HfSiC₂ [P-4m2, tetragonal] by LAK => lowest optical-branch frequency at the BZ center (negative for an imaginary mode) 232.9 cm^-1
B2 rhodium aluminide, at 3 GPa by r2SCAN => resistivity ρ at 300 K 4 uOhm cm
delafossite silver indium oxide, +0.5% biaxial strain in the (0001) plane by PBEsol => elastic modulus C33 314.0 GPa, elastic modulus C44 11.52 GPa, strain energy per atom 0.271 meV atom⁻¹, mean in-plane stress σ∥ (positive = tensile) 0.964 GPa, ν (Hill average) 0.381
Au2Bi [Fd-3m] by PBEsol => mean atomic volume 21 Å³/atom [experimental value: volume = 20.87 Å³/atom (diffraction)]
InAlN₂ [P3m1, trigonal] by PBEsol on HSE06 bands+SOC => electron mobility averaged over all directions at 300 K 904.9 cm2/V·s, electron mobility perpendicular to the c axis at 300 K 867.0 cm2/V·s, electron mobility (∥ c, 300 K) 980.8 cm2/V·s, orientation-averaged mobility of holes at 300 K 34.67 cm2/V·s, μh (⊥ c, 300 K) 44.32 cm2/V·s, out-of-plane (c-axis) hole mobility at 300 K 15.38 cm2/V·s
TaNb₂CN₂ [P-6m2, hexagonal] by PET-MAD-S 1.6 (machine-learned potential) => mean atomic volume 11 Å³/atom
LaIn3 [Pm-3m], +4.5% uniaxial strain along [110] by PBEsol => electron-phonon coupling parameter 0.447, electron mean free path λ (300 K) 8.295 nm [experimental value: unstrained LaIn3 (Pm-3m): electron–phonon coupling constant = 0.44 (by McMillan's formula, from Tc and heat capacity)]
half-Heusler MgNiSb by PBEsol => formation energy -0.4 eV atom⁻¹